First-principles data

La2Zn3Hg3Si2 (C2) / r²SCAN+SOC / atomic volume: 21 Å³/atom
wurtzite beryllia (P63mc), +2% biaxial strain parallel to (10-10) / Tersoff (force field) / atomic volume: 8 Å³/atom; vs measured: unstrained BeO (P63mc): volume = 6.90 Å³/atom (diffraction)
AgAuIn2 (P4/mmm), P = 10 GPa / DFT (PBEsol) / atomic volume: 18 Å³/atom
MgZn3SeTe2S (Pm) / DFT (LDA) / atomic volume: 24 Å³/atom
HgBe3S2Se2 (Cmm2) / hybrid DFT (HSE06) / atomic volume: 18 Å³/atom
Hf2PtS2Se4 (P3m1) / rVV10 / atomic volume: 24 Å³/atom
Cd2PtAg (P4/mmm) / SCAN+rVV10 / atomic volume: 17 Å³/atom
PbZnS2 (Pmn21), at 1 GPa / LC-ωPBE / atomic volume: 25 Å³/atom
Sn4STe3 (R-3m) / DFT (LDA) / atomic volume: 28 Å³/atom
MgHfN2 (I41/amd) / DFT (PBEsol) / atomic volume: 11 Å³/atom
KNdTe2 (R-3m) / SevenNet-l3i5 (machine-learned potential) / atomic volume: 38 Å³/atom; vs measured: volume = 36.97 Å³/atom (diffraction)
Zn2PbSiSbP3 (P1) / DFT (r2SCAN) / atomic volume: 23 Å³/atom
Zn2SSe (P-4m2), +0.8% biaxial strain parallel to (001) / Stillinger-Weber (force field) / atomic volume: 21 Å³/atom
Mg2Zn2S3Te (P3m1) / MACE-MPA-0 (machine-learned potential) / atomic volume: 24 Å³/atom
Na2GeN2 (I4/mmm) / DFT (PBEsol) / atomic volume: 16 Å³/atom
In2Ga5Sb7 (I-4m2) / DFT (r2SCAN) / atomic volume: 31 Å³/atom
boron monoselenide (P-3m1) / r²SCAN+D3(BJ) / atomic volume: 16 Å³/atom
gallium(III) antimonide (R-3m), under uniaxial strain of +2% in the [0001] direction / PET-MAD-S 1.6 (machine-learned potential) / atomic volume: 29 Å³/atom
NbCr2C2N (Amm2) / DFT (r2SCAN) / atomic volume: 9 Å³/atom
InAl4P5 (R3m) / DFT (PBEsol) / atomic volume: 21 Å³/atom
Mg4Se3Te (Cm), under uniaxial strain of -0.5% in the [010] direction / PET-OMAD-S (machine-learned potential) / atomic volume: 28 Å³/atom
SrZn2Ge2 (P-3m1) / DFT (PBEsol) / atomic volume: 22 Å³/atom
Ga3AlAsSb3 (Pmm2), -2.4% biaxial strain parallel to (100) / hybrid DFT (HSE06) / atomic volume: 26 Å³/atom
SrPd2GeP (I4mm) / PET-OMAD-S (machine-learned potential) / atomic volume: 18 Å³/atom
CsRhSe2 (P-3m1) / PET-OMat-S (machine-learned potential) / atomic volume: 26 Å³/atom
WPt3 (I4/mmm), P = 5 GPa / DFT (PBEsol) / atomic volume: 15 Å³/atom
ZnCdAt4 (P2221) / optB88-vdW / atomic volume: 42 Å³/atom
Zr2Ir3Cd2 (R-3m), under uniaxial strain of +1.2% in the [1-100] direction / DFT (PBEsol) / atomic volume: 19 Å³/atom
Zr2Sb (I4/mmm) / optPBE-vdW / atomic volume: 23 Å³/atom
Na4ZnAs2 (R-3m), -2.4% biaxial strain parallel to (0001) / hybrid DFT (HSE06) / atomic volume: 26 Å³/atom
MgHf4InC2 (P-6m2) / r²SCAN+D3(BJ)-ATM / atomic volume: 18 Å³/atom
Mg3HgSe4 (Cmmm) / hybrid DFT (HSE06) / atomic volume: 21 Å³/atom